Formula; Space group; Case; experiment; Method; Remark; Result
AlTaO4; Pbcn; -0.5% biaxial strain in the (010) plane; "AlTaO4 (Pbcn): a = 4.473, b = 11.308, c = 4.775 Å (diffraction, on the paper's own axes); unstrained AlTaO4 (alumotantite, Pbcn): density 7.47 g/cm³"; DFT (PBEsol); -; "unit-cell parameter a 4.452 Å; cell length b 11.35 Å; cell length c 4.743 Å; D_calc 7.539 g/cm^3; mean nearest-neighbour distance 1.886 Å; shortest bond length from Ta to its first coordination sphere 1.917 Å"
HfTi2C2N; P-3m1; -; -; DFT (PBEsol); -; "density of states N(E) averaged over approximately EF ± 0.2 eV 0.241 states/eV per atom; Drude plasma energy ħω_p averaged over directions 5.112 eV; basal-plane Drude plasma energy ħω_p 5.242 eV; Drude ħω_p (c-axis component) 4.841 eV; product of resistivity and electron mean free path, averaged over directions 12.91 10⁻¹⁶ Ω m²; ρ0λ within the basal plane 12.19 10⁻¹⁶ Ω m²"
Na2CrV3O8; P1, triclinic; -; -; PBE+U; -; atomic volume 12 Å^3/atom
RbInS2; I-42d, tetragonal; pressure: 1.5 GPa; RbInS2 (C2/c) at ambient pressure: volume 29.33 Å³/atom (diffraction); DFT-LDA; -; atomic volume 27 Å^3/atom
TiCo2Bi; Fm-3m, cubic; -; -; DFT (PBE); doubtful: the cell is unstable against strain in DFT; "elastic constant C11 42.79 GPa; elastic constant C12 162.8 GPa; elastic constant C44 14.38 GPa"
SnZnTe2; R-3m, rhombohedral; -; -; SevenNet-l3i5 (machine-learned potential); -; atomic volume 28 Å^3/atom
Al3Ti3C4; P3m1, trigonal; -; -; MACE-MPA-0 (machine-learned potential); -; formation energy -0.3 eV per atom
GdSb; I4/mmm, tetragonal; -; -; DFT (PBEsol); -; "D_calc 7.884 g/cm^3; mean nearest-neighbour distance 3.085 Å; unit-cell parameter a 4.363 Å; cell length c 6.173 Å; average distance from the Gd site to its 6 nearest neighbors 3.086 Å"
MgZn6O7; Imm2, orthorhombic; (001)-plane biaxial strain: +3%, cell clamped out of plane; -; PBE+D3(BJ); -; electron effective mass m* 0.17 m_e
rock-salt BaO; -; -; -; WC; -; atomic volume 21 Å^3/atom
Cu2CdTiTe4; I-42m, tetragonal; -; -; DFT (PBEsol); -; atomic volume 29 Å^3/atom
NiAgCu4; Pm, monoclinic; -; -; SevenNet-l3i5 (machine-learned potential); -; lowest optical phonon frequency at Γ (imaginary shown as negative) 49.63 cm⁻¹
MoSeTe; P63mc, hexagonal; pressure: 8 GPa; -; DFT-LDA; -; calculated band gap 0.3 eV
KScSn2O6; Amm2, orthorhombic; pressure: 8 GPa; -; DFT-LDA; -; calculated minimum direct band gap 3.157 eV
W3Hf4MoSi8; Pm, monoclinic; -; -; DFT-LDA; -; density of states N(E) averaged over approximately EF ± 0.4 eV 0.568 states/eV per atom
V3W4N7; P3m1; -0.8% uniaxial strain along [0001]; -; DFT (r2SCAN); -; "density of states N(E) averaged over approximately EF ± 0.4 eV 0.421 states/eV per atom; ΔE vs. the undeformed cell 1.430 meV per atom; uniaxial stress σ (positive in tension) -5.883 GPa"
SiC; Pmm2, orthorhombic; biaxial ε∥ = +4.5%, (100) plane; -; DFT (r2SCAN); -; density of states N(E) averaged over approximately EF ± 0.4 eV 0.164 states/eV per atom
LiAg2; P-62m, hexagonal; uniaxially strained by -3.6% along [1-100]; -; DFT (r2SCAN); doubtful: the k-mesh, or the interpolation on it, may be too coarse; density of states N(E) averaged over approximately EF ± 0.2 eV 0.239 states/eV per atom
TaWMo2N4; P3m1, trigonal; -; -; DFT (PBEsol); -; atomic volume 12 Å^3/atom
H4CoO2BrCl; Cm, monoclinic; -; -; PBE+U; -; largest single-site spin moment (m_max) 2.727 μ_B
La2PbSnO6; R-3; +2% biaxial strain in the (0001) plane; -; MACE-MPA-0+D3(BJ) (machine-learned potential); -; "ΔE vs. the undeformed cell 9.838 meV per atom; average of the two in-plane principal stresses (tension taken as positive) 4.772 GPa"
ordered HgS0.5Se0.5; P3m1, trigonal; uniaxially strained by +0.5% along [0001]; -; DFT (PBE); -; atomic volume 29 Å^3/atom
InCuO; P4322, tetragonal; pressure: 4.5 GPa; -; DFT (r2SCAN); -; (V − V0)/V0 -6.894 %
HfSiO4; Cmmm, orthorhombic; pressure: 3 GPa; HfSiO4 (I41/amd) at ambient pressure: volume 10.73 Å³/atom (diffraction); PET-OMAD-S (machine-learned potential); -; atomic volume 10 Å^3/atom
orthorhombic LaFeO3; -; -; volume 12.11 Å³/atom (diffraction); DFT (PBE); not the ground state; atomic volume 12 Å^3/atom
NaCl-type CdSe; -; -; bulk modulus 74 GPa (6-coordinate, high-pressure phase); DFT (PBEsol); -; K0 71 GPa
Ti2SiGe; C2/m; -3.6% biaxial strain in the (010) plane; -; r²SCAN+rVV10; -; density of states N(E) averaged over approximately EF ± 0.2 eV 0.437 states/eV per atom
Mn3Co3GaSn; P4mm, tetragonal; -; -; SevenNet-l3i5 (machine-learned potential); without LO-TO splitting; highest phonon wavenumber at q = 0 (without LO–TO splitting) 311 cm⁻¹
In2Al3As3Sb2; P1, triclinic; fixed Ga2Al3As3Sb2 cell; -; SCAN; doubtful: the gap is so narrow that the bands may be crossed or inverted; calculated minimum direct band gap 0.042 eV
MoW2O9; Cmmm, orthorhombic; uniaxially strained by -1.5% along [001]; -; r²SCAN+rVV10; -; "ΔE vs. the undeformed cell 6.501 meV per atom; uniaxial stress σ (positive in tension) -9.583 GPa"
SnCO4; C2/m; -; -; MACE-MPA-0 (machine-learned potential); -; atomic volume 14 Å^3/atom
MgCd2SeTe2; P3m1, trigonal; -; -; PET-MAD-S 1.6 (machine-learned potential); -; atomic volume 32 Å^3/atom